Simulation summary

Calculations on VCl3 (vanadium(III) chloride) [C2/m] with rVV10 yield an E_f of -1.46 eV per atom. Experimentally, VCl3 (R-3) has a formation enthalpy of -580.8 kJ/mol (298 K, standard value quoted from the CRC Handbook). Calculations on Sr2MgGeN [P21/m] with r2SCAN meta-GGA yield an E_f of -0.64 eV per atom. With SOGGA, we obtain for Cu3Sc3SeS5 [P31m] (remark: doubtful: it includes the strain energy of another functional's geometry) an E_f of -1.25 eV per atom. With SCAN, we obtain for Cd3SbCl3 [Pm-3m] an E_f of -0.79 eV per atom. With r2SCAN+SOC, we obtain for Sc4Sb2BiP [P-3m1] an E_f of -1.18 eV per atom. With HSE06 hybrid DFT, we obtain for InScZn3Se6 [R3] an E_f of -0.97 eV per atom. Calculations on C5H13Cl3N2Cd [P21] with r2SCAN+D3(BJ) yield an E_f of -0.43 eV per atom. With DFT (PBEsol), we obtain for BiCu2LaO2S2 [Cmm2] an E_f of -1.43 eV per atom. With MS2, we obtain for Lu6TeO12 [R-3] (remark: doubtful: it includes the strain energy of another functional's geometry) an E_f of -3.26 eV per atom. With DFT (PBEsol), we obtain for MoPbBa2O6 [I4/m] an E_f of -2.34 eV per atom. Calculations on Co2Ni9As [P4/mmm] with DFT (PBEsol) yield an E_f of -0.05 eV per atom. With r2SCAN meta-GGA, we obtain for Sr3Nb2O8 [R-3m] an E_f of -3.19 eV per atom. Calculations on Sn4AgCuZrHf [Pmm2] with r2SCAN meta-GGA yield an E_f of -0.23 eV per atom. Calculations on AlRu12Si3 [P4/mmm] with DFT (PBEsol) yield an E_f of 0.03 eV per atom. With PBEsol+D3, we obtain for Rb3CsP2Cl10 [Pmm2] (remark: doubtful: it includes the strain energy of another functional's geometry) an E_f of -1.49 eV per atom. Calculations on Cu2Ni5Cr [I4/mmm] with MACE-MPA-0 (machine-learned potential) yield an E_f of -0.01 eV per atom. Calculations on Cu2MnSiSSe3 [Cm] with DFT (PBEsol) yield an E_f of -0.33 eV per atom. With r2SCAN+D3(BJ)-ATM, we obtain for ZnRuCa2O6 [I4/m] an E_f of -2.08 eV per atom. With rev-vdW-DF2, we obtain for Sc2OS2 [P4/nmm] (remark: doubtful: it includes the strain energy of another functional's geometry) an E_f of -2.56 eV per atom. Calculations on Nb5Ta4 [I4/mmm] with WC (remark: doubtful: it includes the strain energy of another functional's geometry) yield an E_f of 0.00 eV per atom. Calculations on KAt [Fm-3m] with PET-MAD-S 1.6 (machine-learned potential) yield an E_f of -1.58 eV per atom. With r2SCAN+rVV10, we obtain for Sc4TiAsTe2 [P2/m] (remark: not the ground state) an E_f of -0.80 eV per atom. Calculations on CoLiSi2O6 [R3] with DFT (PBEsol) yield an E_f of -2.21 eV per atom. Calculations on MgPbF4 [Cmcm] with MS-B86bl (remark: doubtful: it includes the strain energy of another functional's geometry) yield an E_f of -2.72 eV per atom. Calculations on Ni6Pt4Co3Fe [Pm] with r2SCAN meta-GGA yield an E_f of -0.01 eV per atom. With SevenNet-l3i5 (machine-learned potential), we obtain for RuNb [P4/nmm] an E_f of -0.10 eV per atom. With RPA@r2SCAN, we obtain for AlPd3AuNi [P-6m2] an E_f of -0.28 eV per atom. Calculations on Ni2TiO4 (nickel orthotitanate) [Fd-3m] with optB88-vdW (remark: doubtful: it includes the strain energy of another functional's geometry) yield an E_f of -1.99 eV per atom. Calculations on Hf2WO6 [C2] with DFT-LDA (remark: doubtful: it includes the strain energy of another functional's geometry) yield an E_f of -2.81 eV per atom. With r2SCAN meta-GGA, we obtain for Ca2CdPBi [Cmc21] an E_f of -0.91 eV per atom. Calculations on IrHf4 [Ibam] with PET-OMat-S (machine-learned potential) yield an E_f of -0.30 eV per atom. Calculations on GaB4N3P2 [R3m] with PET-OMat-S (machine-learned potential) yield an E_f of -0.34 eV per atom.